rhombohedral AlAgF6 (R-3); r²SCAN+rVV10; G-modulus 40 GPa; elastic modulus 97 GPa
SnO2 (P21/c); r²SCAN+rVV10; G-modulus 94 GPa; elastic modulus 244 GPa; vs experimental value: SnO2 (P42/mnm): Young's modulus 263 GPa (298 K); SnO2 (rutile, P42/mnm): shear modulus 101.67 GPa (298 K, Hill average from single-crystal constants, ultrasonic pulse)
Mn2O2(TeO3) (P-1); r²SCAN+U+rVV10; G-modulus 29 GPa; elastic modulus 75 GPa
tetragonal Al2GaMn (I4/mmm); DFT-r2SCAN; G-modulus 54 GPa; elastic modulus 135 GPa
orthorhombic Zr4BC (Imma); DFT-r2SCAN; G-modulus 65 GPa; elastic modulus 163 GPa
tetragonal Nb7Sb (I4/mmm); DFT-r2SCAN; G-modulus 46 GPa; elastic modulus 126 GPa
B1 LaN; DFT-r2SCAN; G-modulus 72 GPa; elastic modulus 183 GPa
Cd2In2Se5 (Pm); r²SCAN+rVV10; G-modulus 14 GPa; elastic modulus 38 GPa
rock-salt ScAs; DFT-r2SCAN; G-modulus 61 GPa; elastic modulus 150 GPa
orthorhombic Mo2NbTe5I (Pmmn); DFT-r2SCAN; G-modulus 20 GPa; elastic modulus 49 GPa
tetragonal Ta2IrO6 (P42/mnm); DFT-r2SCAN; G-modulus 86 GPa; elastic modulus 231 GPa
tetragonal Sr3RbN8 (P4/nmm); r²SCAN+rVV10; G-modulus 28 GPa; elastic modulus 72 GPa
Mg2PtO4 (P4122); DFT-r2SCAN; G-modulus 64 GPa; elastic modulus 169 GPa
triclinic Zr7La8SrN16 (P1); DFT-r2SCAN; G-modulus 107 GPa; elastic modulus 268 GPa
rhombohedral HfGa2Se4 (R3m); DFT-r2SCAN; G-modulus 16 GPa; elastic modulus 40 GPa
tetragonal ReTi2 (I4/mmm); DFT-r2SCAN; G-modulus 71 GPa; elastic modulus 187 GPa
monoclinic TlGaSe2 (C2/c); r²SCAN+rVV10; G-modulus 8 GPa; elastic modulus 22 GPa
tetragonal Tc4ZrGe2 (P42/mnm); DFT-PBEsol; G-modulus 79 GPa; elastic modulus 212 GPa
orthorhombic GaZn2CdNaSe4S (P212121); DFT-r2SCAN; G-modulus 21 GPa; elastic modulus 56 GPa
orthorhombic ordered Mg0.2Zn0.8S (Imm2); DFT-r2SCAN; G-modulus 33 GPa; elastic modulus 86 GPa
cubic Al4ZnMgO8 (F-43m); DFT-r2SCAN; G-modulus 108 GPa; elastic modulus 276 GPa
trigonal KBa4C12H8 (P-3m1); r²SCAN+rVV10; G-modulus 45 GPa; elastic modulus 109 GPa
tetragonal Nd3Si6N11 (P-421m); DFT-r2SCAN; G-modulus 103 GPa; elastic modulus 261 GPa
Hf7WC8 (Fm-3m); DFT-r2SCAN; G-modulus 210 GPa; elastic modulus 498 GPa
Sr5Bi2Te2 (R3); r²SCAN+rVV10; G-modulus 20 GPa; elastic modulus 49 GPa
orthorhombic Pt2Ni4V3 (Immm); DFT-r2SCAN; G-modulus 98 GPa; elastic modulus 259 GPa
hexagonal UB2 (P6/mmm); DFT-PBEsol; G-modulus 230 GPa; elastic modulus 514 GPa; vs experimental value: shear modulus 130 GPa, Young's modulus 316.3 GPa (polycrystal, resonant ultrasound)
monoclinic Ti4HfN4 (C2/c); DFT-r2SCAN; G-modulus 145 GPa; elastic modulus 360 GPa
orthorhombic Fe3CoLi4O8 (Pmma); DFT-r2SCAN; G-modulus 84 GPa; elastic modulus 210 GPa
rhombohedral InTh5As4 (R-3m); DFT-r2SCAN; G-modulus 40 GPa; elastic modulus 104 GPa
monoclinic IrP3O9 (Cc); DFT-r2SCAN; G-modulus 41 GPa; elastic modulus 102 GPa
hexagonal TaKTe2 (P63/mmc); r²SCAN+rVV10; G-modulus 34 GPa; elastic modulus 84 GPa